Fe2Pd2Pt (Immm, No. 71) was studied in r2SCAN meta-GGA, where its magnitude of the Fe spin magnetic moment with spin-orbit coupling equals 3.37 Bohr magnetons, its magnitude of the Pd spin magnetic moment with spin-orbit coupling equals 0.33 Bohr magnetons, its magnitude of the Pt spin magnetic moment with spin-orbit coupling equals 0.42 Bohr magnetons and its net spin moment with SOC equals 7.54 μB per formula unit.
Within r²SCAN+rVV10, AgNpH2Cl8 (P-1) is found to have a m*h,∥c of 0.43 m0.
The Mössbauer signal from 193Ir nuclei in La2Ir7Al12 (P-6, No. 174) was studied in r2SCAN meta-GGA, where its mean IS (vs. metallic Ir) equals 0.50 mm/s.
C10H20N2NiS4 (P21/c, No. 14) was studied in r²SCAN+rVV10, where its ΔE_hull equals 110 meV per atom, its energy of cohesion equals 4.22 eV/atom and its calculated density equals 1.56 g/cc.
Within r2SCAN meta-GGA, InSnF7 (P21/c) is found to have a per-atom electron population of the occupied In(5s) states of 0.4, a normalized first moment of the occupied In 5s projected density of states about the VBM of -4.52 eV, a per-atom electron population of the occupied In(5p) states of 0.5, a normalized first moment of the occupied In 5p projected density of states about the VBM of -2.81 eV, a per-atom electron population of the occupied Sn(5s) states of 0.5 and a normalized first moment of the occupied Sn 5s projected density of states about the VBM of -5.65 eV.
Within r2SCAN meta-GGA, SrNiGaGe2 (I-4m2) is found to have a heat of formation of -0.4 eV/atom.
BaSr2Al9 (R-3m, No. 166) was studied in r2SCAN meta-GGA, where its average imaginary part of the interband relative permittivity (800–2500 nm) equals 58.
Within r2SCAN meta-GGA, EuPdTeO6 (P312, No. 149) is found to have a small-sphere absorption in water over the 400–700 nm range of 3.6 μm²/μm³ and a small-sphere absorption in water over the 700–1350 nm range of 2.6 μm²/μm³.
Na2ReF7 (C2/c, No. 15) was studied in r2SCAN meta-GGA, where its EFG Vzz (Na) equals 0.66 ×10²¹ V/m², its asymmetry parameter of the electric field gradient at Na equals 0.19, its magnitude of e²qQ/h at the Na site equals 1.65 MHz, its highest pure quadrupole resonance frequency of sodium equals 0.832 MHz, its EFG Vzz (Re) equals -18.2 ×10²¹ V/m² and its asymmetry parameter of the electric field gradient at Re equals 0.53.
Within r2SCAN meta-GGA, Ag2ZrTeO6 (Fm-3m, No. 225) is found to have a valence-band separation Ev1 − Ev2 of 0.00 eV.
Within r²SCAN+rVV10, Tl2Ca(CO3)2 (R-3m, No. 166) is found to have a valence-band separation Ev1 − Ev2 of 0.12 eV.
Within r2SCAN meta-GGA, NbRhPd2 (P4/mmm, No. 123) is found to have a shear modulus G of 111 GPa, an elastic modulus (E) of 288 GPa, a Poisson's ratio of 0.30, a calculated density of 11.3 g/cc, a modulus of hydrostatic compression of 234 GPa and an elastic anisotropy index Aᵁ of 0.38.
Within r2SCAN meta-GGA, Ca2CuO2Cl2 (I4/mmm) is found to have a Néel temperature of 235 K, a mean-field ordering temperature of 458 K, a Curie-Weiss temperature θCW of -269 K, a magnon bandwidth of 517 meV and a maximum magnon velocity of 170 km/s. Experimentally, it has a Néel temperature of 247 K (by neutron diffraction, on a single crystal) and a highest magnon energy of 320 meV (at 15 K, by resonant inelastic x-ray scattering, on a single crystal).
Within r2SCAN meta-GGA, MnCm6Si2S14 (P3, No. 143) is found to have a closest Si–S contact distance of 2.09 angstrom, a closest Mn–S contact distance of 2.56 angstrom and a Cm–S nearest-neighbor distance of 2.79 angstrom.
Within r2SCAN meta-GGA, YMn6Sn6 (P6/mmm) is found to have a Bader volume averaged over Y sites of 16.5 Å^3, a Bader volume averaged over Mn sites of 14.5 Å^3 and a Bader volume averaged over Sn sites of 25.4 Å^3.
Within r2SCAN meta-GGA, La3Pd2CuIn3 (P-62m, No. 189) is found to have a shear modulus G of 22.1 GPa, an elastic modulus (E) of 60.1 GPa, a Poisson's ratio of 0.36, a calculated density of 8.02 g/cc, a modulus of hydrostatic compression of 69.7 GPa and an elastic anisotropy index Aᵁ of 6.2.